First-principles data

DFT-PBEsol predicts that Ca₂TiMnO₆ (Fm3̄m, #225) (lattice fixed to that of Sr₂TiMnO₆) has a calculated E_g of 0.83 eV.

DFT-PBE predicts that 4H-SiC (+2% uniaxial strain parallel to [0001]) has a static relative permittivity of 10.7. Measurements on SiC (4H, P63mc) find a static permittivity of 10 (298 K, undoped).

PET-OMAD-S+D3(BJ) (machine-learned potential) gives Sn₃SiGe₄ (P3m1, #156) (-2.4% (112̄0) biaxial strain) an energy relative to the unstrained structure of 9.660 meV/atom and a ⟨σ_∥⟩ (tension positive) of -2.454 GPa.

MACE-MPA-0 (machine-learned potential) predicts that Fe4Co3 (R3) (at 10 GPa) has an average volume per atom of 10.8 Å^3/atom.

WC predicts that α-Cr₂O₃ (+1% (101̄0) biaxial strain) has a net magnetic moment μ of 0.00 μ_B/atom.

r²SCAN+D3(BJ) predicts that H₁₂CuGeN₂O₆ (P1̄, #2) has an E_form of -0.93 eV per atom.

DFT-PBEsol predicts that Pb₃Ti₂O₇ (I4/mmm, #139) has an effective mass of electrons of 0.66 m₀.

rev-vdW-DF2 gives Ta₂Si (Fm3̄m, #225) (remark: without LO-TO splitting) a highest optical phonon frequency at Γ of 359 cm-1.

DFT-PBEsol gives Ga3PAs2 (P3m1) (P3m1 order with 33% unlike pairs) a density of 4.958 g/cc, a mean distance to the closest neighbouring atom of 2.401 angstrom, a unit-cell edge length a of 3.936 angstrom and a length of lattice vector c of 19.47 angstrom.

WC gives Mg₄ZrHfO₈ (C2/m, #12) a calculated E_g of 4.03 eV.

HSE06@PBE gives GeSiN₂O (Cm, #8) (+3% uniaxial deformation along [010], cell otherwise fixed) a calculated smallest direct gap of 4.493 eV.

r²SCAN+rVV10 predicts that Pt3NiGeSi3 (Pm) (at 16 GPa) has a DOS within ~0.2 eV of E_F of 0.227 states/eV per atom.

DFT-PBEsol predicts that MgPbSSe (R3m, #160) has an average volume per atom of 23.4 Å^3/atom.

DFT-PBE predicts that InAlN₂ (R3m, #160) has a frequency of the lowest Γ-point optical mode (negative values denote imaginary frequencies) of 140.8 cm-1.

GW (G₀W₀@PBEsol) gives KNaO (F4̄3m, #216) a calculated smallest direct gap of 3.354 eV.

PBE+D3(BJ) gives PbZnSSe (P3m1, #156) (-0.75% uniaxial strain parallel to [11̄00]) an energy relative to the unstrained structure of 0.329 meV/atom and a longitudinal stress in uniaxial tension (+) or compression (−) of -0.477 GPa.

DFT-PBE gives ScHf₃ (P6₃/mmc, #194) (+0.8% uniaxial strain parallel to [0001]) a DOS within ~0.2 eV of E_F of 0.748 states/eV per atom, an energy relative to the unstrained structure of 0.703 meV/atom and a longitudinal stress in uniaxial tension (+) or compression (−) of 1.204 GPa.

DFT-r2SCAN gives ZrSi₂O₆ (C222, #21) (P = 8 GPa) an average volume per atom of 15.7 Å^3/atom.

SevenNet-0 (machine-learned potential) predicts that LaFeS3 (Pm-3m) has an E_form of -1.16 eV per atom.

DFT-r2SCAN predicts that LaRu₃Si₂ (P6/mmm, #191) has a DOS within ~0.2 eV of E_F of 0.815 states/eV per atom.

DFT-HSE06 gives Pb₃Ta₂O₈ (C2, #5) a calculated E_g of 4.06 eV.

PET-OMat-S (machine-learned potential) predicts that PbSnSSe (Pmm2, #25) (-2.25% (001) biaxial strain) has a frequency of the lowest Γ-point optical mode (negative values denote imaginary frequencies) of 43.74 cm-1.

DFT-r2SCAN predicts that NbAs (I4₁md, #109) has an average volume per atom of 17.7 Å^3/atom. Experimentally, it has a volume of 17.39 Å³/atom (diffraction).

PBE+U predicts that TiVO₄ (I4̄m2, #119) has a DOS within ~0.2 eV of E_F of 0.607 states/eV per atom, a spin polarisation of the electronic states near the Fermi level of 100 % and a maximum local spin moment of 1.122 μB.

PBE+U predicts that K2LiFeO3 (Cmme) has a unit-cell edge length a of 6.054 angstrom, a b lattice parameter of 10.69 angstrom and a length of lattice vector c of 6.635 angstrom.

DFT-r2SCAN predicts that Be₃ZnSe₄ (P4̄3m, #215) has an average volume per atom of 18.5 Å^3/atom.

DFT (LDA) gives Ge2Sc2O5 (P-3m1) an effective mass of electrons of 0.64 m₀.

DFT-PBEsol gives GeSi2 (P3m1) (-1% uniaxial strain along [0001]) a unit-cell edge length a of 3.910 angstrom, a length of lattice vector c of 9.453 angstrom, a density of 3.418 g/cc, a mean distance to the closest neighbouring atom of 2.371 angstrom, a shortest Ge–neighbor distance in the first coordination shell of 2.389 angstrom and a maximum distance from Ge to its first-shell neighbors of 2.397 angstrom.

DFT-PBEsol gives SnSiO₄ (F4̄3m, #216) a B_0 of 109 GPa.

DFT-PBEsol predicts that InGa₄AlP₆ (R3, #146) (+2% (0001) biaxial strain) has a calculated E_g of 0.92 eV.

DFT-PBE gives SiGe (P6̄m2, #187) (+1.6% (101̄0) biaxial strain) a calculated E_g of 0.00 eV. Measurements on Si0.5Ge0.5 (alloy, amorphous) find an optical gap of 1.45 eV (film, hydrogenated a-Si,Ge:H, about 50 at.% Ge, glow discharge, Tauc plot).

GLLB-SC gives K3InF6 (Fm-3m) an effective mass of electrons of 0.77 m₀.